Calculated properties

rhombohedral ZnIn2S4 (space group R3m), +1.5% biaxial strain in the (0001) plane, other dimensions held by rVV10 → energy relative to the unstrained cell 4.424 meV/atom, mean in-plane stress, positive in tension 1.921 GPa
monoclinic ordered VSe0.75S1.25 (space group Cm, No. 8) by LDA → net moment 0.00 μB/atom
Cu2CdSnSe3S (space group Cm) by MACE-MPA-0 (machine-learned potential) → energy of formation -0.39 eV/atom
Sc2ZnAl3 (space group P63/mmc) by PET-OMAD-S (machine-learned potential) → shear modulus (Hill average) 55.32 GPa, Young's modulus (Hill average) 135.6 GPa, elastic constant C11 163.9 GPa, elastic constant C12 39.10 GPa, elastic constant C13 47.61 GPa, elastic constant C33 146.1 GPa
cubic LiRuGa2 (space group Fm-3m, No. 225) by PBEsol → density of states within about 0.2 eV of the Fermi level 0.414 states/eV per atom, mean Fermi velocity 7.136 10⁵ m/s, Drude plasma energy (mean over directions) 6.659 eV, resistivity times mean free path, ρλ (mean over directions) 8.558 10⁻¹⁶ Ω m²
tetragonal LiSrP (space group P4/nmm, No. 129) by HISS+SOC → bulk modulus 49 GPa
cubic PtSi2 (space group Fm-3m, No. 225) by r2SCAN → volume 16.0 Å³/atom
tetragonal KRb2F3 (space group I4/mmm, No. 139) by MS1 → mean electron mass 0.67 m_e
trigonal CuO (space group P3m1, No. 156) by r2SCAN (remark: doubtful: two programs disagree under PBEsol) → lattice constant c 15.89 Å
tetragonal HfGeO4 (space group I-4m2, No. 119) by PBEsol → mean electronic relative permittivity 4.279, long-wavelength refractive index (mean over directions) 2.069, birefringence (extraordinary less ordinary index) 0.012
GdScO2 (space group R-3m), at 12 GPa by PBEsol → largest spin moment on one atom 6.819 μB
rhombohedral CoI3 (space group R-3, No. 148), at 6 GPa by LDA (remark: without LO-TO splitting) → top optical phonon 264 cm-1
monoclinic CoNi3F4Br4 (space group Cm, No. 8) by HISS (remark: not the ground state) → net moment 0.75 μB/atom
rock-salt InN (space group Fm-3m) by HSE06 → lattice constant a 4.639 Å, density 8.574 g/cm³, mean distance to the nearest neighbour 2.319 Å, shortest distance from In to its first shell of neighbours 2.319 Å, longest distance from In to its first shell of neighbours 2.319 Å; vs observed: InN (P63mc): density = 6.89 g/cm³ (298 K, Archimedean displacement)
cubic BaSnO3 (space group Pm-3m, No. 221) by r2SCAN → mean electronic relative permittivity 4.349, long-wavelength refractive index (mean over directions) 2.085, birefringence (extraordinary less ordinary index) 0.000; vs observed: electronic permittivity = 3.39 (cubic perovskite, single crystal, melt-grown, ellipsometry), refractive index = 1.92 (single crystal, at 1800 nm, melt-grown)
Co2PbGe2 (space group P-3m1) by HSE06 → energy of formation 0.40 eV/atom
SrMg2Ag3 (space group P6/mmm) by HSE12s → volume 23.6 Å³/atom
hexagonal NbRuSi (space group P-6m2, No. 187), +3% biaxial strain in the (10-10) plane, other dimensions held by rev-vdW-DF2 → lowest optical phonon at the zone centre (negative if imaginary) 113.3 cm⁻¹
monoclinic Cs2ThAu2Se4 (space group C2/m, No. 12), on the lattice of Rb2ThAu2Se4 by r2SCAN → mean distance to the nearest neighbour 2.815 Å, mean distance from the Cs site to its 11 nearest neighbours 3.748 Å
tetragonal CsAgCl2 by r2SCAN → volume 31.6 Å³/atom; vs observed: CsAgCl2 (Cmcm): volume = 29.84 Å³/atom (diffraction)
Pt2Se2ClF3 (space group P1) by vdW-DF3-opt1 (remark: doubtful) → hole mass (harmonic mean over directions) 1.951 m_e
trigonal NbMoSe3Te (space group P3m1, No. 156) by vdW-DF2 → energy of formation -0.56 eV/atom
tellurobismuthite (Bi2Te3), +1.5% uniaxial strain along [11-20] by rVV10 → volume 36.3 Å³/atom; vs observed: unstrained Bi2Te3 (R-3m): volume = 33.95 Å³/atom (diffraction)
orthorhombic Ag2CdSiS4 (space group Pmn21, No. 31) by HSE06 → calculated band gap 2.25 eV; vs observed: band gap = 2.56 eV (powder, diffuse reflectance)
cubic CeAu2Cd (space group Fm-3m, No. 225) by r2SCAN → calculated band gap 0.00 eV
Ti3RhNi2 (space group P4/mmm) by PBEsol (remark: without LO-TO splitting) → top optical phonon 265 cm-1
rhombohedral Hf2V2W3 (space group R-3m, No. 166) by PBEsol → elastic constant C33 296.9 GPa, elastic constant C44 57.34 GPa, Poisson's ratio (Hill average) 0.373, longitudinal speed of sound in a polycrystal 4.387 km/s, transverse speed of sound in a polycrystal 1.974 km/s, elastic Debye temperature 262.5 K
wurtzite BP, +1% biaxial strain in the (10-10) plane by r2SCAN+D3(BJ) → energy relative to the unstrained cell 3.223 meV/atom, mean in-plane stress, positive in tension 4.593 GPa
Pb2Ge2SeTe3 (space group R-3m) by r2SCAN → hole mass (harmonic mean over directions) 0.076 m_e
MgZnSSe (space group P-4m2), +3% biaxial strain in the (001) plane, other dimensions held by r2SCAN → energy relative to the unstrained cell 16.05 meV/atom, mean in-plane stress, positive in tension 3.542 GPa
LaOF (space group F-43m) by HSE06 → calculated band gap 6.62 eV
monoclinic WAuSe4 (space group P2/m, No. 10) by HSE03 → calculated band gap 0.00 eV